With HSE06, we obtain for Cd6S3SeTe2 (No. 156) a calculated lowest direct band-gap energy E_dir of 0.882 eV.
Calculations on ordered InGa0.5Al0.5O3 (No. 146) (ε_biax = -3% in the (0001) plane) with HSE06@PBE yield a calculated lowest direct band-gap energy E_dir of 4.048 eV.
Calculations on ordered Ba0.5Sr0.5ZrO3 (No. 38) (+4.5% shear, axes [010] and [001]) with HSE06@PBE yield a calculated lowest direct band-gap energy E_dir of 5.640 eV.
Calculations on h-boron nitride (ε_[11-20] = -1%, uniaxial) with HSE06@PBE yield a calculated lowest direct band-gap energy E_dir of 4.874 eV. Experiment gives BN (hexagonal (layered), P63/mmc) a smallest direct gap of 6.42 eV (film, 300 K, photocurrent excitation spectroscopy).
With HSE06@PBE, we obtain for Cd3SeTe2 (No. 156) (ε_[0001] = +1%, uniaxial) a calculated lowest direct band-gap energy E_dir of 0.878 eV.
With HSE06@PBE, we obtain for CaHgOS (No. 186) a calculated lowest direct band-gap energy E_dir of 1.769 eV.
With HSE06, we obtain for cubic lead hafnate (optimized from Pm-3m input geometry) a calculated lowest direct band-gap energy E_dir of 3.533 eV. Experiment gives PbHfO3 (perovskite, Pbam) a band gap of 3.4 eV (optical measurement).
With GGA-PBEsol, we obtain for Ti4O7Te (No. 25) (remark: doubtful: the gap is so narrow that the bands may be crossed or inverted) a calculated lowest direct band-gap energy E_dir of 0.221 eV.
Calculations on calcite-type cadmium carbonate (ε_biax = -2.4% in the (10-10) plane) with HSE06@PBE yield a calculated lowest direct band-gap energy E_dir of 5.342 eV.
Calculations on Y2TaAsO8 (No. 8) (ε_biax = -1% in the (100) plane) with GGA-PBEsol yield a calculated lowest direct band-gap energy E_dir of 3.046 eV.
Calculations on 1T-hafnium diselenide ([11-20] axis strained by +1.6%, remaining dimensions unchanged) with HSE06@PBE yield a calculated lowest direct band-gap energy E_dir of 2.227 eV. Experimentally, unstrained HfSe2 (1T, P-3m1) has a smallest direct gap of 2.02 eV (reflectivity).
With r²SCAN, we obtain for the potassium platinum carbide K2PtC2 (No. 164) ([11-20] axis strained by +3%, remaining dimensions unchanged) a calculated lowest direct band-gap energy E_dir of 1.034 eV.